r²SCAN predicts that a (210) slab of cubic Ag3GeO4 [P-43n, cubic] has a surface energy per unit area of 0.7 J/m2.
r2SCAN+rVV10 predicts that rhombohedral Ga7Te10 [R32, rhombohedral] has a net magnetization of 0.0 μB/atom.
r²SCAN gives Fe2AlSi [Pm-3m] a crystallographic density Dx of 6.44 g/cc, a formation energy with respect to competing phases of 29 meV/atom, an atomisation energy per atom of 4.65 eV atom⁻¹ and an electronic density of states at the Fermi level N(EF) of 0.65 per eV per atom.
Experimentally, Pb(SCN)2 (C2/c) has a formation enthalpy of 115.06 kJ/mol. r2SCAN+rVV10 gives monoclinic lead thiocyanate (Pb(SCN)2) [C2/c, monoclinic] a formation energy from the elements of 0.0 eV atom⁻¹.
optB86b-vdW predicts that LiCuAl2Te4 [I-42m] has an area-averaged γ of the equilibrium crystal shape (ECS) of 0.52 J/m2, a flatness of the minimum-surface-energy crystal shape of 1.2, an equilibrium crystal shape (ECS) elongation of 1, a degree of sphericity of the equilibrium crystal habit of 0.94 and a ΔEf (5 nm particle) of -0.372 eV atom⁻¹.
r²SCAN predicts that interstitial Zn in MnP-type PdGe [Pnma] has an E_bind (single Zn interstitial) of -1.60 eV, an insertion voltage V_ins (one Zn atom added) of -0.80 V, a relaxation volume of one Zn interstitial of 18.3 Å^3 and a change in total magnetic moment of the cell on adding one Zn atom of 0.00 μB.
HSE gives Zr2I3Cl3 [Amm2] a calculated direct gap Eg^dir of 0.91 eV and a calculated fundamental gap including spin–orbit effects of 0.80 eV.
r2SCAN, against HSE06's band edges gives Ag on Ca's site in CaGa2O4 [P21/c] a depth of the donor charge transition level from the CBM of 3.60 eV, an acceptor level above the VBM of 2.37 eV and a deepest defect level measured from the nearest band edge of 2.37 eV.
r²SCAN predicts that a neutral vacant selenium site in monoclinic Ag2InGaTe2Se2 [C2, monoclinic] (Se-rich) has an E_f of 2.4 eV.
r²SCAN predicts that cubic Y3AgN [Pm-3m, cubic] has a net magnetization of 0.3 μB/atom.
Experimentally, Nb2N (P-31m) has a formation enthalpy of -255.6 kJ/mol, or -0.8832 eV/atom (298.15 K, combustion bomb calorimetry). GGA-PBEsol predicts that beta-diniobium nitride has a formation energy from the elements of -1.1 eV atom⁻¹.
r2SCAN+rVV10 predicts that BiInO2 [Imma] has an average volume per atom of 18 Å³/atom.
r2SCAN+rVV10 gives a (001) slab of tetragonal CuGa2AsTe2 [I-4m2, tetragonal] (remark: may be polar) a surface energy per unit area of 1.1 J/m2.
r²SCAN predicts that monoclinic IrSi7O16 [C2, monoclinic] (remark: the magnetic order is undecided) has a net magnetization of 0.1 μB/atom.
r²SCAN gives tetragonal LaNi2GeSb [P4/nmm, tetragonal] a formation energy from the elements of -0.8 eV atom⁻¹.
r²SCAN predicts that orthorhombic LaPO [Cmcm, orthorhombic] has a shear modulus μ of 45 GPa and a tensile modulus of 113 GPa.
r²SCAN predicts that Heusler Ru2TiGa [Fm-3m, cubic] has a crystallographic density Dx of 9.54 g/cc, a formation energy with respect to competing phases of -15 meV/atom, an atomisation energy per atom of 5.70 eV atom⁻¹ and an electronic density of states at the Fermi level N(EF) of 0.79 per eV per atom.
r²SCAN predicts that a neutral vacant mercury site in tetragonal HgBeS2 [I-42d, tetragonal] has a change in net magnetic moment per vacancy of 0.00 μB.
r2SCAN+rVV10 gives orthorhombic BiInO4 [Cmmm, orthorhombic] an equilibrium crystal shape (ECS) elongation of 1.29, a flatness of the minimum-surface-energy crystal shape of 1.2, a Wulff area fraction of the main facet family of 51 %, an area-averaged γ of the equilibrium crystal shape (ECS) of 1.07 J/m2, a ΔEf (5 nm particle) of -1.246 eV atom⁻¹ and a degree of sphericity of the equilibrium crystal habit of 0.88.
r2SCAN+rVV10 gives Cs5Hg19 [I4/m] a net magnetization of 0.0 μB/atom.
r2SCAN+rVV10 predicts that tetragonal Ba2HfO4 [I4/mmm, tetragonal] has a surface energy of the most stable (001) termination of 0.729 J/m2.
r2SCANh predicts that monoclinic Mg15BeW8O40 [Cm, monoclinic] has a formation energy from the elements of -2.6 eV atom⁻¹.
r²SCAN predicts that orthorhombic Ti4NiC2 [Cmcm, orthorhombic] has a formation energy from the elements of -0.7 eV atom⁻¹.
r²SCAN predicts that orthorhombic Sr3Hg2Tl [Cmmm, orthorhombic] has a formation energy from the elements of -0.6 eV atom⁻¹.
r²SCAN predicts that trigonal La2Sc2O [P-3m1, trigonal] has an average volume per atom of 23 Å³/atom.
r2SCAN+rVV10 gives monoclinic MgSbF5 [C2/c, monoclinic] a formation energy from the elements of -3.0 eV atom⁻¹.
r2SCAN+rVV10, against HSE06's band edges predicts that substitutional germanium on the sulfur site in monoclinic HgCd2S3 [Cc, monoclinic] has a depth of the donor charge transition level from the CBM of 0.51 eV, an acceptor level above the VBM of 1.24 eV and a deepest defect level measured from the nearest band edge of 0.51 eV.
G₀W₀@r2SCAN predicts that monoclinic AgZnGaS3 [Cm, monoclinic] (atoms: as cut) has a calculated G₀W₀ quasiparticle band gap of 2.15 eV.
r²SCAN gives Bi2Ge2Se5 [P-3m1] a conduction-band density of states effective mass of 0.19 m0, a m*_DOS,h of 0.16 m0, an average hole effective mass (r2SCAN) of 0.16 m0, a minimum interband spacing to the next-higher band over near-edge electron states of 0.55 eV, an effective electron mass mn* in the direction of lowest mass of 0.15 m0 and a heaviest principal electron mass of 0.45 m0.
r²SCAN gives V5Ge2B [I4/mcm] a max. atomic moment of 0.38 μB, a saturation magnetization of 0.00 T, an absolute value of the spin polarization at EF of 0.00 % and a min(E_non-FM) − EFM of -6 meV per magnetic atom.
HSE predicts that orthorhombic Rb2TeS [Pnma, orthorhombic] has a calculated direct gap Eg^dir of 2.73 eV.
r²SCAN gives rhombohedral Mn2AlCr3S8 [R-3m, rhombohedral] a calculated Eg of 1.5 eV.